Simulation summary

DFT (r2SCAN) predicts that In3Se2S2 in C2/m has a lattice parameter a of 12.91 Å, a lattice parameter b of 3.886 Å, a unit-cell parameter c of 6.770 Å, a calculated density of 5.596 g/cm^3, a mean nearest-neighbour distance of 2.686 Å and a lattice angle β of the conventional cell of 98.24 deg. DFT (r2SCAN) predicts that the (010) facet of WSi3C4 in Cm (slab thickness = 7.7 Å) has a mean nearest-neighbour distance of 1.861 Å, a slab thickness between the outermost nuclei of 6.193 Å and a shortest interatomic distance d_min of 1.780 Å. DFT (PBEsol) gives Ti8C5 in R-3m a lattice parameter a of 6.075 Å and a unit-cell parameter c of 14.73 Å. When it is measured, a = 6.115, c = 14.9 Å (trigonal ordered). EV93 gives O substituting for N (site 7 of 7) in Ga3AlB3N7 in R3m (14.3% O) a theoretical width of the largest electronic gap close to EF of 0.261 eV and a theoretical highest occupied to lowest unoccupied eigenvalue gap of 0.205 eV. DFT (LDA) predicts that a sheet of 2H-CdI2 in P-3m1 (1 layer) has a theoretical Eg^dir of 2.509 eV. When CdI2 (P63mc) is measured, the smallest direct gap is 3.8 eV (at an unstated temperature, by optical reflectivity, on a single crystal). DFT (r2SCAN) predicts that a neutral magnesium vacancy in MgZrRhCu in F-43m (32-atom supercell, referenced to the pure elements) has an E_f of 2.44 eV. DFT (r2SCAN) predicts that MnFe4Ni15 in P4/mmm has a lattice parameter a of 3.524 Å and a unit-cell parameter c of 17.57 Å. SCAN+rVV10 gives substitutional tungsten on the silicon site in CaF2-type cobalt disilicide (1/16 substitution) a N(E) within ~0.4 eV of EF of 0.336 states/eV per atom.